When unstrained CoPt3 (Pm-3m) is measured, the volume is 14.06 Å³/atom (diffraction). Calculations on CoPt3 in Pm-3m, #221 (+1% biaxial strain in the (110) plane) with AM05 yield a volume of 14.1 Å³/atom.

Calculations on TiAg6Al5 in Cmmm, #65 (+1.5% biaxial strain in the (001) plane) with SevenNet-0 (machine-learned potential) yield a volume of 17.0 Å³/atom.

With optB88-vdW, we obtain for MoPd in Pmma, #51 (remark: doubtful: it includes the strain energy of another functional's geometry) an energy of formation of -0.02 eV/atom.

Calculations on Ba4MgZn3Ge4 in Imm2, #44 with SevenNet-0 (machine-learned potential) yield a volume of 29.2 Å³/atom.

With HSE06 hybrid DFT, we obtain for Pb2Hg3SeTe4 in Immm, #71 (remark: doubtful: it includes the strain energy of another functional's geometry) an energy of formation of -0.21 eV/atom.

With HISS, we obtain for AgAuTl2Te8 in P-1, #2 a volume of 32.0 Å³/atom.

With DFT-LDA, we obtain for Pb3SSe2 in P-3m1, #164 (+0.75% biaxial strain in the (0001) plane) an energy relative to the unstrained cell of 0.796 meV/atom and a mean in-plane stress, positive in tension of 0.645 GPa.

Calculations on YLuTa2N4O2 in Fmm2, #42 with vdW-DF-cx yield a theoretical smallest direct gap of 1.099 eV.

With r2SCAN+D3(BJ), we obtain for C10H10AuN2Se8 in P-1, #2 a density of 3.564 g/cm³, a mean distance to the nearest neighbour of 1.398 Å, a lattice constant a of 7.819 Å, a lattice constant b of 8.212 Å, a lattice constant c of 15.82 Å and a mean distance from the Se site to its first shell of neighbours of 1.892 Å.

Calculations on Ba2SrHf3O9 in P4/mmm, #123 with SevenNet-0 (machine-learned potential) yield a bulk modulus of 164 GPa.

With r2SCAN meta-GGA, we obtain for Y4Zn3Ga in R-3m, #166 (+2.4% uniaxial strain along [1-100]) a volume of 23.0 Å³/atom.

With MACE-MPA-0 (machine-learned potential), we obtain for BaMgCo5P2 in P4/mmm an elastic constant C44 of 49.80 GPa, a Poisson's ratio (Hill average) of 0.313, a longitudinal speed of sound in a polycrystal of 4.955 km/s, a transverse speed of sound in a polycrystal of 2.585 km/s and an elastic Debye temperature of 345.5 K.